Simulation summary

formula, symmetry, case, theory, volume per atom [A^3/atom], measured
Hf₂OSeS₂, Pmm2, -, r2SCAN+rVV10, 20.7, -
Sr2Co2O5, P4/nbm, -, r2SCAN+U, 13.0, Sr2Co2O5 (Ima2): volume = 13.36 Å³/atom (diffraction)
InBaGeH, P3m1, -, DFT-HSE06, 23.8, -
TiAs, Fm3̄m, -, DFT-PBE, 17.5, -
PdTl₂Se₂, Pbam, -, optB86b-vdW, 25.6, -
VHoB₄, P6/mmm, -, DFT-PBE, 9.6, -
MgSiF₆, Fm3̄m, -, DFT-r2SCAN, 12.2, -
EuCoGe3, I4mm, -, DFT-PBE, 18.5, -
perovskite PdEuH₃, -, -, DFT-PBE, 11.0, volume = 10.98 Å³/atom (diffraction)
V₂AlK₃O₈, P3̄m1, -, DFT-r2SCAN, 14.0, -
Ag₃FrS₂, P3̄m1, -, HSEsol, 32.0, -
CeBa₃Se₇, Imm2, -, r2SCAN+rVV10, 31.0, -
CoRb₂O₃, Cmme, -, DFT-HSE06, 20.3, -
LiBa3CoVO8, P3m1, -, DFT-r2SCAN, 15.2, -
NbMnSbO₆, P4₂nm, -, r2SCAN+U, 11.8, -
La5Lu3Hf8O28, Pm, -, r2SCANh, 13.3, -
V₂MgO₄, Ama2, -, r2SCAN+U, 9.6, V2MgO4 (Fd-3m): volume = 10.66 Å³/atom (diffraction)
reidite (ZrSiO₄), I4₁/a, -, DFT-HSE06, 9.8, volume = 9.81 Å³/atom (diffraction)
BiAs₂Te₃I₃, C2/m, -, r2SCAN+rVV10, 33.9, -
Au₄YLi₂, I4/mmm, -, DFT-r2SCAN, 18.2, -
CuMnSrGe₂, P4₂/mmc, -, DFT-r2SCAN, 19.4, -
LiMg2AlS4, Pmn21, -, DFT-PBE, 21.7, -
NbK₂I₄F₂, I4/mmm, -, DFT-r2SCAN, 34.8, -
BC₂N, R3m, -, DFT-r2SCAN, 5.8, -
Ti₃MgLi₂O₈, R3̄m, -, DFT-r2SCAN, 10.5, -
ZrGeTe, P4/nmm, spin-unpolarized, DFT-PBE, 22.9, ZrGeTe (P4/nmm): volume = 21.42 Å³/atom (diffraction)
PtMgLu₂O₆, P2₁/c, -, DFT-r2SCAN, 11.2, -
FeVSb, P3̄m1, -, DFT-PBE, 15.4, -
La2Pd3P4, P-4m2, -, DFT-r2SCAN, 19.0, -
CaSnS2, Pmmn, -, vdW-DF-cx, 23.6, -
Ag3Pd3O8, R-3m, -, DFT-r2SCAN, 12.3, -
CrFeO₄, Cmcm, -, DFT-r2SCAN, 11.8, -